DFT results

hybrid DFT (HSE06) gives ZnCo2Nb (space group Fm-3m, no. 225) ((001) plane strained biaxially by +1.2%) (remark: doubtful) a strain energy per atom of 2.538 meV per atom and an avg. in-plane stress (+ = tension) of 2.478 GPa.

DFT (PBEsol) predicts that MgCN2 (space group P6_3/mmc, no. 194) has a GH of 25.24 GPa, an E_VRH of 70.05 GPa, an elastic tensor component C11 of 149.5 GPa, an elastic tensor component C12 of 46.37 GPa and an elastic tensor component C13 of 60.89 GPa.

DFT (LDA) predicts that Ga2BaO4 (space group P6_322, no. 182) has a cell volume per atom of 15 Å3/atom.

DFT (r2SCAN) gives LaCsS2 (space group R-3m, no. 166) (in the CsErS2 lattice) (remark: without LO-TO splitting) a highest Γ-point phonon frequency of 285 cm^-1.

DFT (PBEsol) predicts that InCuTiZr (space group P4mm, no. 99) has an elastic tensor component C33 of 152.4 GPa, an elastic tensor component C44 of 72.09 GPa, a Drude plasma energy ħω_p averaged over directions of 3.593 eV, an intraband plasma energy for polarisation parallel to the basal plane of 3.819 eV, an unscreened plasma frequency along c of 3.090 eV and a direction-averaged ρλ of 13.63 10⁻¹⁶ Ω m².

r2SCAN+rVV10 gives PtSn2S3Se3 (space group Cm, no. 8) a frequency of the lowest Γ-point optical mode (negative values denote imaginary frequencies) of 54.65 cm^-1.

DFT (PBEsol) gives Ba2PbSiSe6 (space group C2) a frequency of the highest optical mode at Γ in the computed cell of 438.5 cm^-1.

r2SCAN+D3(BJ)-ATM gives HfBi2MgO6 (space group R3, no. 146) a static dielectric constant of 38.

r2SCAN0 predicts that Mg2STe (space group I-42d, no. 122) (1 GPa) has a calculated E_gap of 4.5 eV.

AM05 gives Zn2Pd2La4BC (space group I4/mmm, no. 139) a DOS near EF (about ±0.2 eV) of 0.661 states/eV per atom.

DFT (PBEsol) gives WTiMoS6 (space group P3m1) a calculated E_gap of 0.0 eV.

DFT (PBEsol) predicts that CoMo3 (space group C2/m) has a cell volume per atom of 14 Å3/atom.

DFT (r2SCAN) predicts that In2BiPO8 (space group Immm) has a frequency of the highest optical mode at Γ in the computed cell of 780.7 cm^-1.

HSEsol gives PNO (space group I212121) a cell volume per atom of 12 Å3/atom.

DFT (PBEsol) predicts that HfSiO4 (space group I4_1/amd, no. 141) ((001) plane strained biaxially by +1%) has a cell volume per atom of 11 Å3/atom. As measured, unstrained HfSiO4 (I41/amd) has a volume of 10.73 Å³/atom (diffraction).

DFT (PBEsol) predicts that CuPt-ordered Ga2PAs has a cell volume per atom of 21 Å3/atom.

r2SCAN+D3(BJ)-ATM predicts that ilmenite NbLiO3 ((0001) plane strained biaxially by +1%) has a frequency of the lowest Γ-point optical mode (negative values denote imaginary frequencies) of 174.3 cm^-1, an average high-frequency dielectric constant of 4.175, a n∞ (orientational average) of 2.043 and a Δn (ne − no) of -0.393. In experiments on unstrained NbLiO3 (R3c), the electronic permittivity is 4.5 (single crystal, at 1060 nm, square of refractive index at 1.06 um), the refractive index is 2.2 (at 1060 nm, 298 K) and the size of the birefringence is 0.09 (single crystal, at 589 nm).

DFT (r2SCAN) predicts that V6CN2 (space group P312) has a phonon-limited basal-plane resistivity at 300 K of 33.61 μΩ·cm, a c-axis ρe-ph at 300 K of 22.87 μΩ·cm, an electron-phonon coupling constant λ of 0.363 and an electron mean free path at 300 K of 4.702 nm.

hybrid DFT (HSE06) predicts that YLuMg (space group I4mm, no. 107) has a cell volume per atom of 29 Å3/atom.

r2SCAN+D3(BJ) predicts that SbP3S2Se4 (space group Cm) (remark: doubtful: the gap is so narrow that the bands may be inverted) has a directionally averaged hole effective mass (harmonic mean) of 0.357 m_e.

DFT (PBEsol) predicts that NaInSe2 (space group P-3m1) (remark: doubtful) has a static dielectric constant of 16.

PBEsol+DMFT predicts that Nb3S3SeTe2 (space group Cm, no. 8) has a largest screened d-shell local moment in the paramagnetic phase of 0.242 μB, a largest instantaneous d-shell magnetic moment of 1.718 μB and a QP mass enhancement of 1.148.

PET-MAD-S 1.6 (machine-learned potential) gives IrCsS2 (space group P-3m1, no. 164) an elastic tensor component C44 of 28.94 GPa, a polycrystalline Poisson's ratio ν (Hill average) of 0.280, a longitudinal acoustic velocity (polycrystalline average) of 4.099 km/s, a vt (polycrystal) of 2.264 km/s and a Debye temperature ΘD from the average sound velocity of 265.2 K.

hybrid DFT (HSE06) predicts that rock-salt ZrC ((110) plane strained biaxially by +1.5%) has a cell volume per atom of 13 Å3/atom. As measured, unstrained ZrC (Fm-3m) has a volume of 12.98 Å³/atom (298 K, diffraction).

DFT (r2SCAN) gives Mg3Sn3Se5Te (space group P3m1, no. 156) a heat of formation of -0.7 eV atom⁻¹.

hybrid DFT (HSE06) gives α-AlAgO2 a cell volume per atom of 11 Å3/atom. Experiment gives AlAgO2 (P63/mmc) a volume of 11.09 Å³/atom (diffraction).

TPSS predicts that Al3AsSb2 (space group I-4m2) (-1.2% biaxial strain in the (001) plane) has a strain energy per atom of 2.274 meV per atom and an avg. in-plane stress (+ = tension) of -1.097 GPa.

PET-OMat-S (machine-learned potential) gives Hf3Te2Se (space group R32, no. 155) a GH of 71.72 GPa, an E_VRH of 178.7 GPa, an elastic tensor component C11 of 172.0 GPa, an elastic tensor component C12 of 71.54 GPa, an elastic tensor component C13 of 87.60 GPa and an elastic tensor component C33 of 234.3 GPa.

rVV10 predicts that Ga2Tl2S3Te (space group P3m1, no. 156) has a bulk modulus of 29 GPa.

AM05 predicts that W2VTiN4 (space group Amm2, no. 38) has a cell volume per atom of 9 Å3/atom.

PET-OMat-S (machine-learned potential) gives Zn2InPN4 (space group Pmn21) a cell volume per atom of 12 Å3/atom.

hybrid DFT (HSE06) gives AlCo2Hf (space group I4/mmm, no. 139) a total magnetic moment per atom of 0.7 μB/atom. Experimentally, AlCo2Hf (Fm-3m) has a saturation moment per atom of 0.205 μB.